PET-OMat-S (machine-learned potential) predicts that B1 SrTe has an orientation-averaged phonon thermal conductivity at 300 K of 7.886 W/(m·K) and an isotropic average of the lattice thermal conductivity tensor at 300 K in the absence of isotopic disorder of 8.130 W/(m·K).
PET-OMat-S+D3(BJ) (machine-learned potential) gives half-Heusler ZnLiAs in F-43m ((001) in-plane biaxial strain of -2%) an orientation-averaged phonon thermal conductivity at 300 K of 9.878 W/(m·K), a lattice thermal conductivity perpendicular to the c axis at 300 K of 9.668 W/(m·K), a κ<sub>ph</sub> ∥ c at 300 K of 10.30 W/(m·K) and an isotropic average of the lattice thermal conductivity tensor at 300 K in the absence of isotopic disorder of 10.14 W/(m·K).
PET-MAD-S 1.6 (machine-learned potential) predicts that Al2PSb in P3m1 (at 2 GPa) has an orientation-averaged phonon thermal conductivity at 300 K of 31.32 W/(m·K), a lattice thermal conductivity perpendicular to the c axis at 300 K of 34.29 W/(m·K), a κ<sub>ph</sub> ∥ c at 300 K of 25.37 W/(m·K) and an isotropic average of the lattice thermal conductivity tensor at 300 K in the absence of isotopic disorder of 31.84 W/(m·K).
PET-MAD-S 1.6 (machine-learned potential) predicts that antifluorite Li2Te in Fm-3m has an orientation-averaged phonon thermal conductivity at 300 K of 8.733 W/(m·K) and an isotropic average of the lattice thermal conductivity tensor at 300 K in the absence of isotopic disorder of 9.509 W/(m·K).
PET-OMAD-S+D3(BJ) (machine-learned potential) gives B3 BeTe (at a pressure of 1 GPa) an orientation-averaged phonon thermal conductivity at 300 K of 103.3 W/(m·K) and an isotropic average of the lattice thermal conductivity tensor at 300 K in the absence of isotopic disorder of 177.2 W/(m·K).
PET-MAD-S 1.6 (machine-learned potential) predicts that wurtzite GaN ((0001) in-plane biaxial strain of -2.25%) has an orientation-averaged phonon thermal conductivity at 300 K of 254.1 W/(m·K), a lattice thermal conductivity perpendicular to the c axis at 300 K of 254.7 W/(m·K), a κ<sub>ph</sub> ∥ c at 300 K of 253.0 W/(m·K) and an isotropic average of the lattice thermal conductivity tensor at 300 K in the absence of isotopic disorder of 346.6 W/(m·K). Measurements on GaN (P63mc) find a thermal conductivity of 2 W/(cm K) (single crystal, 1e+18 carriers per cm³, in the basal plane, 298 K, n-type, laser flash). Measurements on unstrained GaN (P63mc) find a thermal conductivity of 200 W/(m K) (along c). Measurements on unstrained GaN (wurtzite, P63mc) find a thermal conductivity of 2.3 W/(cm K), or 230 W/(m K).
PET-OMAD-S+D3(BJ) (machine-learned potential) predicts that CdZnTe<sub>2</sub> in P-4m2 (remark: doubtful) has an orientation-averaged phonon thermal conductivity at 300 K of 6.088 W/(m·K), a lattice thermal conductivity perpendicular to the c axis at 300 K of 6.285 W/(m·K), a κ<sub>ph</sub> ∥ c at 300 K of 5.695 W/(m·K) and an isotropic average of the lattice thermal conductivity tensor at 300 K in the absence of isotopic disorder of 6.222 W/(m·K). In experiments on Cd0.5Zn0.5Te (alloy, F-43m), the thermal conductivity is 2.473 W/(m K) (295 K, photopyroelectric diffusivity and effusivity).
PET-OMAD-S+D3(BJ) (machine-learned potential) gives wurtzite ZnTe in P6<sub>3</sub>mc an orientation-averaged phonon thermal conductivity at 300 K of 17.43 W/(m·K), a lattice thermal conductivity perpendicular to the c axis at 300 K of 16.60 W/(m·K), a κ<sub>ph</sub> ∥ c at 300 K of 19.10 W/(m·K) and an isotropic average of the lattice thermal conductivity tensor at 300 K in the absence of isotopic disorder of 18.26 W/(m·K). When ZnTe (F-43m) is measured, the thermal conductivity is 18 W/(m K) (300 K). When ZnTe (cubic, F-43m) is measured, the thermal conductivity is 0.18 W/(cm K), or 18 W/(m K) (300 K).
PET-MAD-S 1.6 (machine-learned potential) predicts that CaF<sub>2</sub> in Fm-3m has an orientation-averaged phonon thermal conductivity at 300 K of 8.788 W/(m·K) and an isotropic average of the lattice thermal conductivity tensor at 300 K in the absence of isotopic disorder of 8.828 W/(m·K). Experimentally, it has a thermal conductivity of 9.7 W/(m K).
PET-OMAD-S (machine-learned potential) predicts that SnGeSi<sub>4</sub> in I-4m2 ((001) in-plane biaxial strain of +1.5%) has an orientation-averaged phonon thermal conductivity at 300 K of 27.98 W/(m·K), a lattice thermal conductivity perpendicular to the c axis at 300 K of 32.96 W/(m·K) and an isotropic average of the lattice thermal conductivity tensor at 300 K in the absence of isotopic disorder of 30.85 W/(m·K).
PET-MAD-S 1.6+D3(BJ) (machine-learned potential) gives CdI<sub>2</sub> in R-3m an orientation-averaged phonon thermal conductivity at 300 K of 1.194 W/(m·K), a lattice thermal conductivity perpendicular to the c axis at 300 K of 1.512 W/(m·K), a κ<sub>ph</sub> ∥ c at 300 K of 0.560 W/(m·K) and an isotropic average of the lattice thermal conductivity tensor at 300 K in the absence of isotopic disorder of 1.196 W/(m·K).
GGA-PBEsol gives cubic AlP (at a pressure of 0.5 GPa) an orientation-averaged phonon thermal conductivity at 300 K of 86.97 W/(m·K) and an isotropic average of the lattice thermal conductivity tensor at 300 K in the absence of isotopic disorder of 86.97 W/(m·K). Experiment gives AlP (zincblende, F-43m) at ambient pressure a thermal conductivity of 90 W/(m K) (298 K).
PET-OMat-S (machine-learned potential) gives cubic ZnSe (at a pressure of 1 GPa) an orientation-averaged phonon thermal conductivity at 300 K of 17.48 W/(m·K) and an isotropic average of the lattice thermal conductivity tensor at 300 K in the absence of isotopic disorder of 18.38 W/(m·K). As measured, ZnSe (F-43m) at ambient pressure has a thermal conductivity of 0.19 W/(cm K) (300 K, lattice part).
PET-OMat-S+D3(BJ) (machine-learned potential) gives fluorite-type BaF<sub>2</sub> (+2.4% [001] uniaxial strain) an orientation-averaged phonon thermal conductivity at 300 K of 5.868 W/(m·K), a lattice thermal conductivity perpendicular to the c axis at 300 K of 5.773 W/(m·K), a κ<sub>ph</sub> ∥ c at 300 K of 6.058 W/(m·K) and an isotropic average of the lattice thermal conductivity tensor at 300 K in the absence of isotopic disorder of 5.880 W/(m·K). In experiments on unstrained BaF2 (Fm-3m), the thermal conductivity is 10.9 W/(m K) (single crystal, 305 K). In experiments on unstrained BaF2 (fluorite, Fm-3m), the thermal conductivity is 11.72 W/(m K) (single crystal, 286 K).
PET-OMAD-S (machine-learned potential) predicts that w-BN (shear strain of +2.25% between the [11-20] and [0001] directions) has an orientation-averaged phonon thermal conductivity at 300 K of 659.9 W/(m·K), a lattice thermal conductivity perpendicular to the c axis at 300 K of 678.2 W/(m·K), a κ<sub>ph</sub> ∥ c at 300 K of 623.2 W/(m·K) and an isotropic average of the lattice thermal conductivity tensor at 300 K in the absence of isotopic disorder of 1138 W/(m·K). Experimentally, unstrained BN (P63/mmc) has a thermal conductivity of 4.8 W/(m K) (along c, 295 K, time-domain thermoreflectance). Experimentally, unstrained BN (cubic, F-43m) has a thermal conductivity of 740 W/(m K) (296 K). Experimentally, unstrained BN (hexagonal) has a thermal conductivity of 0.62 W/(cm K) (in the basal plane, 293 K, pyrolytic (CVD), turbostratic).
PET-MAD-S 1.6 (machine-learned potential) predicts that Mg<sub>2</sub>CaAs<sub>2</sub> in P-3m1 has an orientation-averaged phonon thermal conductivity at 300 K of 6.691 W/(m·K), a lattice thermal conductivity perpendicular to the c axis at 300 K of 7.311 W/(m·K), a κ<sub>ph</sub> ∥ c at 300 K of 5.450 W/(m·K) and an isotropic average of the lattice thermal conductivity tensor at 300 K in the absence of isotopic disorder of 6.782 W/(m·K).
PET-OMAD-S (machine-learned potential) predicts that AlGaAs<sub>2</sub> in P3m1 (+3.6% [0001] uniaxial strain) has an orientation-averaged phonon thermal conductivity at 300 K of 27.08 W/(m·K), a lattice thermal conductivity perpendicular to the c axis at 300 K of 29.29 W/(m·K), a κ<sub>ph</sub> ∥ c at 300 K of 22.66 W/(m·K) and an isotropic average of the lattice thermal conductivity tensor at 300 K in the absence of isotopic disorder of 27.46 W/(m·K). As measured, unstrained Al0.5Ga0.5As (alloy, F-43m) has a thermal conductivity of 11 W/(m K) (alloy).
PET-OMAD-S (machine-learned potential) predicts that InAlP<sub>2</sub> in P-4m2 has an orientation-averaged phonon thermal conductivity at 300 K of 32.44 W/(m·K), a lattice thermal conductivity perpendicular to the c axis at 300 K of 36.51 W/(m·K), a κ<sub>ph</sub> ∥ c at 300 K of 24.30 W/(m·K) and an isotropic average of the lattice thermal conductivity tensor at 300 K in the absence of isotopic disorder of 32.52 W/(m·K).
PET-OMat-S (machine-learned potential) gives KTaO3 in Pm-3m (at 10 GPa) an orientation-averaged phonon thermal conductivity at 300 K of 19.35 W/(m·K) and an isotropic average of the lattice thermal conductivity tensor at 300 K in the absence of isotopic disorder of 19.48 W/(m·K). Experiment gives KTaO3 (Pm-3m) at ambient pressure a thermal conductivity of 13.1 W/(m K) (300 K).
PET-OMAD-S (machine-learned potential) gives ZnO in F-43m ((111) in-plane biaxial strain of +3%) an orientation-averaged phonon thermal conductivity at 300 K of 44.52 W/(m·K), a lattice thermal conductivity perpendicular to the c axis at 300 K of 46.97 W/(m·K), a κ<sub>ph</sub> ∥ c at 300 K of 39.60 W/(m·K) and an isotropic average of the lattice thermal conductivity tensor at 300 K in the absence of isotopic disorder of 47.86 W/(m·K). In experiments on unstrained ZnO (P63mc), the thermal conductivity is 54 W/(m K) (single crystal, along c, 300 K). In experiments on unstrained ZnO (hexagonal, P63mc), the thermal conductivity is 54 W/(m K) (300 K, mean over crystal axes). In experiments on unstrained ZnO (wurtzite, P63mc), the thermal conductivity is 60 W/(m K) (in the basal plane).
PET-OMat-S (machine-learned potential) predicts that Be2C in Fm-3m (-3% biaxial strain in the (001) plane) has an orientation-averaged phonon thermal conductivity at 300 K of 140.0 W/(m·K), a lattice thermal conductivity perpendicular to the c axis at 300 K of 137.0 W/(m·K), a κ<sub>ph</sub> ∥ c at 300 K of 146.1 W/(m·K) and an isotropic average of the lattice thermal conductivity tensor at 300 K in the absence of isotopic disorder of 142.3 W/(m·K). Experimentally, unstrained Be2C (CaF2 type, Fm-3m) has a thermal conductivity of 21 W/(m K). Experimentally, unstrained Be2C (Fm-3m) has a thermal conductivity of 20.9 W/(m K) (ceramic, 293 to 697 K, hot-pressed or sintered). Experimentally, unstrained Be2C (cubic, Fm-3m) has a thermal conductivity of 21 W/(m K) (293 K).
PET-MAD-S 1.6 (machine-learned potential) gives fluorite-type SrCl2 in Fm-3m (-0.5% biaxial strain in the (110) plane) an orientation-averaged phonon thermal conductivity at 300 K of 2.730 W/(m·K) and an isotropic average of the lattice thermal conductivity tensor at 300 K in the absence of isotopic disorder of 2.748 W/(m·K). Experiment gives unstrained SrCl2 (Fm-3m) a thermal conductivity of 2.2074 W/(m K) (ceramic, 299.01 K, 99% dense, hot pressed with 3 vol% TiO2, corrected for radiation and TiO2, radial heat flow).
PET-OMat-S (machine-learned potential) gives 2H-AlCuO<sub>2</sub> in P6<sub>3</sub>/mmc an orientation-averaged phonon thermal conductivity at 300 K of 44.94 W/(m·K), a lattice thermal conductivity perpendicular to the c axis at 300 K of 43.45 W/(m·K), a κ<sub>ph</sub> ∥ c at 300 K of 47.92 W/(m·K) and an isotropic average of the lattice thermal conductivity tensor at 300 K in the absence of isotopic disorder of 45.52 W/(m·K). Experiment gives AlCuO2 (delafossite, R-3m) a thermal conductivity of 3.5 W/(m K) (298 K) and a thermal conductivity of 3.5 W/(m K) (298 K, bulk material).
GGA-PBEsol predicts that Li2O in Fm-3m (+1.2% biaxial strain in the (111) plane) (remark: doubtful) has an orientation-averaged phonon thermal conductivity at 300 K of 18.21 W/(m·K), a lattice thermal conductivity perpendicular to the c axis at 300 K of 17.58 W/(m·K), a κ<sub>ph</sub> ∥ c at 300 K of 19.48 W/(m·K) and an isotropic average of the lattice thermal conductivity tensor at 300 K in the absence of isotopic disorder of 18.72 W/(m·K).